Calculations on Hf3SiO8 (P2/m, monoclinic) with DFT-PBE yield a V/N of 11.6 A^3/atom.
Calculations on SiO2 (P6222) with vdW-DF2 yield a V/N of 14.4 A^3/atom. When it is measured, the volume is 13.23 Å³/atom (diffraction).
With MACE-MPA-0 (machine-learned potential), we obtain for LaSO (Cmce, orthorhombic) (ε_[100] = -1.5%, uniaxial) a V/N of 19.5 A^3/atom. In the lab, unstrained LaSO (Cmce) shows a volume of 19.43 Å³/atom (diffraction).
Calculations on HfNbC2 (P4/mmm, tetragonal) with DFT-r2SCAN yield a V/N of 11.8 A^3/atom.
With SevenNet-l3i5 (machine-learned potential), we obtain for Nb4InC3 (P63/mmc, hexagonal) (ε_[0001] = +0.8%, uniaxial) a V/N of 13.6 A^3/atom.
With DFT-PBEsol, we obtain for GaAlP2 (R3m) a V/N of 20.3 A^3/atom.
With CHGNet 0.3.0+D3(BJ) (machine-learned potential), we obtain for InS (C2/m) (remark: doubtful: it relaxed to a cell whose proportions differ from the given one's by over 8%) a V/N of 23.1 A^3/atom. Measurements on InS (Pnnm) find a volume of 23.29 Å³/atom (diffraction).
With PET-OMAD-S (machine-learned potential), we obtain for monoclinic lanthanum orthotantalate (P21/c, monoclinic) (ε_[010] = +0.5%, uniaxial) a V/N of 14.4 A^3/atom. Experimentally, unstrained LaTaO4 (P21/c) has a volume of 13.59 Å³/atom (diffraction).